Simulation summary

| Formula | Symmetry | Case | Theory | Result | measured |
|---|---|---|---|---|---|
| rhombohedral germanium telluride | - | - | PET-OMAD-S (machine-learned potential) | volume 26.1 Å³ per atom | GeTe (Fm-3m): volume 26.81 Å³/atom (diffraction) |
| V2Ni2AgO8 | P21/c | - | PBE+U | energy of formation -1.70 eV per atom | - |
| ordered ZrS$_{0.25}$Se$_{1.75}$ | - | sheet | PBE | computed band gap 0.52 eV | - |
| 3R-tungsten disulfide | R3m | - | LDA | computed smallest direct gap 1.907 eV | smallest direct gap 2.06 eV (3R, 77 K, A exciton transition energy, exciton binding not added) |
| MgAg$_{2}$Sc | Fm$\bar{3}$m | - | r2SCAN | density of states within about 0.2 eV of the Fermi level 0.634 states/eV per atom; mean Fermi velocity 5.564 10⁵ m/s; shear modulus (Hill average) 31.11 GPa; Young's modulus (Hill average) 82.67 GPa; elastic constant C11 103.2 GPa; elastic constant C12 69.11 GPa | - |
| TiWO5 | Pm | at 2.5 GPa | r2SCAN0 | computed band gap 3.40 eV | - |
| hexagonal perovskite cesium magnesium chloride | - | - | PBE | volume 30.1 Å³ per atom | - |
| elpasolite cesium silver bismuth bromide | - | -1.5% axial strain in the [111] direction | PBEsol | computed smallest direct gap 2.192 eV | Cs2AgBiBr6 (Fm-3m): smallest direct gap 2.5 eV (film, optical absorption) |